DFT results

Task: estimate the r²SCAN result for the (001) surface of NiTi2O5 (Cmcm) (9.8 Å film).
Answer: ionization potential 5.12 eV

Task: estimate the MACE-MPA-0 (machine-learned potential) result for a (11-20)-oriented YAlCO surface (R-3m) (6.9 Å thick).
Answer: surface energy per unit area 1.52 J m-2

Q: What does PET-MAD-S 1.6 (machine-learned potential) give for Al(Sn) (site 6 of 8) in Au5Cu3Sn8 (P3m1) (1 in every 24 substituted)?
A: The substitution energy E_sub is -0.03 eV.

Q: What does PBEsol give for the (100) surface of AuCu2Zn (I-4m2) (9.4 Å film)?
A: The work function is 4.64 eV.

Q: What does r²SCAN give for Ga(Cu) in tetragonal copper cadmium germanium selenide (1 in every 8 substituted)?
A: The a is 5.812 Å, the c lattice constant is 11.30 Å, the average distance from the dopant site to its 4 nearest neighbors is 2.465 Å and the volumetric strain based on volume per atom is 3.209 %.

Task: estimate the HSE06 result for CdZnSeTe (Pm).
Answer: calculated maximum gap around the Fermi energy 1.570 eV and calculated energy of the lowest unoccupied state relative to the highest occupied state 1.570 eV

Q: What does PBEsol give for a (101)-oriented V2MnRu3 surface (P4/mmm) (11.3 Å thick) (remark: not the ground state)?
A: The magnetic moment per atom is 0.67 μB per atom.

Task: estimate the HSE06 result for neutral V(Ca) in CaMg2La (Fm-3m) (32-atom simulation cell).
Answer: average DOS within approximately ±0.4 eV of the Fermi level 0.708 states/eV per atom

Task: estimate the PBEsol result for neutral V(In) (site 1 of 4) in In4Al3P4As3 (P1) (pure-element reservoirs, 28-atom supercell).
Answer: E_f 3.61 eV

Task: estimate the HSE06 result for Ca5MnP4 (Cm) (remark: not the ground state).
Answer: calculated maximum gap around the Fermi energy 1.516 eV, calculated energy of the lowest unoccupied state relative to the highest occupied state 1.516 eV and maximum atom-resolved spin moment 4.386 Bohr magnetons

Q: What does r²SCAN give for a (10-10)-oriented Sc3Au2CuZn3 surface (P-62m) (12.2 Å thick)?
A: The average DOS within approximately ±0.2 eV of the Fermi level is 0.735 states/eV per atom.

Q: What does HSE06 give for a (100)-oriented WAg surface (Cmme) (9.4 Å thick)?
A: The calculated electronic band gap is 0.00 eV.

Task: estimate the HSE06 result for Au(Ga) in CaZn2GaSi (I-4m2) (1 in every 5 substituted).
Answer: substitution energy E_sub -0.27 eV

Task: estimate the MACE-MPA-0 (machine-learned potential) result for Ti(Cu) in 2H beta-CuCNS (1 in every 8 substituted).
Answer: substitution energy E_sub -0.47 eV

Q: What does HISS give for SnPt2S4Se2 (P3m1)?
A: The calculated maximum gap around the Fermi energy is 1.515 eV and the calculated energy of the lowest unoccupied state relative to the highest occupied state is 1.515 eV.

Q: What does HSE06 give for Cd(Ga) in ScPtGa (P31m) (1 in every 9 substituted)?
A: The average DOS within approximately ±0.4 eV of the Fermi level is 0.465 states/eV per atom.

Task: estimate the PET-OMat-S (machine-learned potential) result for a neutral C vacancy (next to 3 Nb and 3 Ta) in TiTa2NbC3 (R3m) (28-atom cell, from the pure elements).
Answer: E_f 1.53 eV

Task: estimate the HSE06 result for neutral V(Zn) in Ag6ZnGa (P4/mmm) (pure-element reservoirs, 32-atom supercell) (remark: doubtful: it includes the strain energy of another functional's geometry).
Answer: E_f 0.82 eV

Task: estimate the HSE06 result for the (010) surface of Sc5Se4S (Immm) (10.7 Å film) (remark: doubtful: it includes the strain energy of another functional's geometry).
Answer: surface energy per unit area 0.38 J m-2

Q: What does HISS give for a (100)-oriented PdNiAu6 surface (I4/mmm) (10.1 Å thick)?
A: The work function is 5.15 eV.

Q: What does r2SCAN-L give for delafossite copper gallium oxide (R-3m)?
A: The calculated maximum gap around the Fermi energy is 1.151 eV and the calculated energy of the lowest unoccupied state relative to the highest occupied state is 1.151 eV.
As measured, CuGaO2 (R-3m) has a band gap of 2.55 eV (powder, optical absorption).

Q: What does r2SCAN+rVV10 give for SrScCuTe3 (P21/m)?
A: The calculated electronic band gap is 0.36 eV.

Q: What does TPSS give for neutral In(As) (next to 2 B) in InB5P3As3 (Cm) (36-atom simulation cell)?
A: The average DOS within approximately ±0.4 eV of the Fermi level is 0.042 states/eV per atom.

Q: What does HSE06 give for a (100)-oriented MnCoNi2 surface (I4/mmm) (5.2 Å thick) (remark: doubtful: it includes the strain energy of another functional's geometry)?
A: The surface energy per unit area is 1.43 J m-2.